Computed values

Compound  Symmetry  Functional  Theoretical band gap [eV]  lab value
strontium metaniobate (SrNb2O6)  C2221, orthorhombic  HSE06  4.43  SrNb2O6 (P21/c): band gap = 4.18 eV (powder, UV-vis diffuse reflectance absorption edge)